Computed values

Sr2ErCu2GaO7 (space group Ima2); r²SCAN; bulk modulus B 120 GPa
La₂BiInO₇ (space group No. 74); r²SCAN; bulk modulus B 151 GPa
CuInHfSe₃ (space group No. 11); r²SCAN; bulk modulus B 37 GPa
Ba₂NiF₆ (space group No. 139); r²SCAN+U; bulk modulus B 69 GPa
Sr2Pt2Ga3Sn (space group Cm); r²SCAN; bulk modulus B 63 GPa
TiTaNiAu (space group P4mm); r²SCAN; bulk modulus B 190 GPa
La₆Pd₂C (space group No. 14); r²SCAN; bulk modulus B 39 GPa
Sc₄Pt₃Ga (space group No. 166); r²SCAN; bulk modulus B 130 GPa
C12H10BiI3N2 (space group P-1); r²SCAN+rVV10; bulk modulus B 16 GPa
Ni₂RhSb₆ (space group No. 162); r²SCAN; bulk modulus B 103 GPa
Ti₇W₆O₃₀ (space group No. 1); r²SCAN+U; bulk modulus B 93 GPa
nickel titanium trioxide (space group No. 1); r²SCAN+U; bulk modulus B 199 GPa
NaDyNiWO6 (space group P21); r²SCAN+U; bulk modulus B 152 GPa
V₆Ga₂Al (space group No. 2); r²SCAN; bulk modulus B 169 GPa
YZr₃ (space group No. 194); r²SCAN; bulk modulus B 77 GPa
ScMn₅Al₇ (space group No. 44); r²SCAN; bulk modulus B 89 GPa
zinc monoxide (space group No. 108); r²SCAN; bulk modulus B 132 GPa; vs experiment: ZnO (wurtzite, P63mc): bulk modulus 142.6 GPa (x-ray diffraction under pressure)
Pd₆ScO₈ (space group No. 225); r²SCAN; bulk modulus B 163 GPa
Ni4Cu (space group I4/m); r²SCAN; bulk modulus B 207 GPa
Y₆Sb₃AsS₂ (space group No. 12); r²SCAN+rVV10; bulk modulus B 77 GPa
Li₁₂Mg₃Si₄ (space group No. 220); r²SCAN; bulk modulus B 39 GPa
CaCu₄Ag₈ (space group No. 139); r²SCAN; bulk modulus B 101 GPa
YbPtIn₄ (space group No. 63); r²SCAN; bulk modulus B 72 GPa
thorium hexaboride (space group No. 221); r²SCAN; bulk modulus B 204 GPa